DFT results

| formula | space group | system | measured | method | remark | result |
|---|---|---|---|---|---|---|
| auric chloride | P21/c, monoclinic | - | formation enthalpy = -117.6 kJ/mol (298.15 K) | DFT (PBEsol) | - | formation energy -0.33 eV per atom |
| Nb2S11Tl4 | P-1, triclinic | structure relaxed with r2SCAN+rVV10 | - | r²SCANh | - | calculated direct band gap 1.90 eV |
| Ge3Ta5 | I4/mcm, tetragonal | - | a = 6.599, c = 12.01 Å (α) | r²SCAN-L | - | a 6.645 angstrom; c 12.062 angstrom |
| D019 YAl3 | P63/mmc | - | formation enthalpy = -186 kJ/mol (give or take 0.019, at 298 K, by high-temperature Calvet calorimetry) | vdW-DF3-opt2 | - | formation energy -0.47 eV per atom |
| half-Heusler ZrCoSb | F-43m | - | - | r²SCAN+D4 | - | formation energy -0.77 eV per atom |
| LiBO2 | P21/c | - | formation enthalpy = -246.7 kcal/mol (298 K) | PBE+D3 | - | formation energy -2.42 eV per atom |
| farringtonite magnesium orthophosphate | P21/c, monoclinic | - | volume = 12.24 Å³/atom (296 K, diffraction) | B3LYP | - | cell volume per atom 12.5 A^3/atom |
| Ge2MnNa2Se6 | I4/mcm, tetragonal | - | a = 7.772, c = 19.077 Å (153 K, diffraction) | MS2 | - | a 7.806 angstrom; c 19.014 angstrom |
| Co2TiSi | Fm-3m | - | saturation moment per atom = 0.49 μB (L2_1) | revPBE | - | magnetic moment per atom 0.50 μB per atom |
| crednerite CuMnO2 | - | - | - | AM05 | - | elastic tensor component C33 369 GPa; elastic tensor component C44 29.3 GPa; elastic tensor component C66 38.4 GPa |
| CaIrO3 | Cmcm | - | - | BEEF-vdW | - | spin moment of iridium 0.40 μ_B |
| alpha-tin(II) oxide | P4/nmm, tetragonal | - | band gap = 0.7 eV | r2SCAN meta-GGA | - | calculated bandgap 0.36 eV |
| HoRh | Pm-3m | - | - | LAK | 4f moments left out | magnetic moment per atom 0.00 μB per atom |
| calcite-type magnesium carbonate | - | - | a = 4.637, c = 15.023 Å (diffraction) | HSEsol | - | a 4.607 angstrom; c 14.846 angstrom |
| half-Heusler BiErPd | - | - | Young's modulus = 110 GPa (half-Heusler, polycrystal, spark plasma sintered, PEM) | r²SCAN0 | - | shear modulus (isotropic average) 48.3 GPa; polycrystalline elastic modulus E 124 GPa; isotropic Poisson's ratio 0.284; elastic tensor component C11 152 GPa; elastic tensor component C12 67.4 GPa; elastic tensor component C13 67.4 GPa |
| alpha-germanium(II) selenide | - | - | formation enthalpy = -50.3 kJ/mol (298.15 K) | DFT (PBE) | - | formation energy -0.22 eV per atom |